Simulation summary

Formula	Space group	Case	Theory	Calculated band gap [eV]	experiment
orthorhombic ordered Cs1.5Rb0.5CaH4	Amm2	-	HSE06 hybrid DFT	4.01	-
cubic Nb2MoCo	Fm-3m	(110) slab, 6.6 Å thick layer	r2SCAN meta-GGA	0.00	-
hexagonal ZnMoN2	P63/mmc	-	SG4	0.25	-
rhombohedral Zr6RuIn	R-3	(10-10) slab, 11.7 Å thick layer	r2SCAN meta-GGA	0.00	-
W3Al8	-	(100) film, about 13 Å thick ({320} on the underlying tetragonal axes)	GGA-PBEsol	0.00	-
rhombohedral LaY4Al2	R-3m	(10-11) slab, 13.5 Å thick layer	HISS	0.00	-
hexagonal Ru3Ir	P63/mmc	(10-10) slab, 9.3 Å thick layer	HSE06 hybrid DFT	0.00	-
tetragonal MgLaAgSi2	I-4m2	-	OFR2	0.00	-
rutile magnesium fluoride	-	-	HISS	10.72	band gap = 12.4 eV (reflectance)
Zr2O	Pnnm	(010) surface, 8.5 Å film	GGA-PBEsol	0.00	-
Na3Ca2TaO6	Fddd	(001) surface, 4.9 Å film	HSEsol	3.37	-
tetragonal BaAu2GaSi	P4/nmm	-	HSE06 hybrid DFT	0.00	-